Simulation summary

## CdAg2SiS3Te [Cm, No. 8], P_Te center, site fraction 1/4
DFT (r2SCAN) results
lattice constant a: 8.158 Å
unit-cell edge length b: 7.881 Å
c lattice constant: 7.128 Å
average nearest-neighbor distance at the 4-coordinate dopant site: 2.396 Å
relative change in mean atomic volume: -2.188 %

## FeCeSi [P4/nmm, No. 129]
DFT-PBEsol results
lattice constant a: 3.992 Å
c lattice constant: 6.568 Å
experimental value: a = 4.062, c = 6.752 Å (tetragonal, X-ray diffraction)

## LaPd [Pnma]
DFT (r2SCAN) results
lattice constant a: 7.471 Å
unit-cell edge length b: 4.724 Å
c lattice constant: 5.789 Å

## marcasite-type RuN2, Bi_Ru center, site fraction 1/8
DFT (r2SCAN) results
lattice constant a: 4.070 Å
unit-cell edge length b: 4.934 Å
c lattice constant: 2.838 Å
average nearest-neighbor distance at the 6-coordinate dopant site: 2.284 Å
relative change in mean atomic volume: 5.786 %

## Al3B5P5As3 [P3m1, No. 156]
DFT (r2SCAN) results
lattice constant a: 3.483 Å
c lattice constant: 23.74 Å

## Cu3Au-type Mn3Ge
DFT (r2SCAN) results
lattice constant a: 3.781 Å
experimental value: a = 3.802 Å (powder, X-ray Rietveld refinement)

## In6N3PAs2 [P3m1, No. 156], Mg_In center (site 1 of 6), site fraction 1/18
DFT (r2SCAN) results
lattice constant a: 3.837 Å
c lattice constant: 19.61 Å
average nearest-neighbor distance at the 4-coordinate dopant site: 2.332 Å
relative change in mean atomic volume: -1.265 %

## Zn4CdMgTe6 [Pmm2, No. 25]
DFT (r2SCAN) results
lattice constant a: 4.405 Å
unit-cell edge length b: 4.405 Å
c lattice constant: 18.84 Å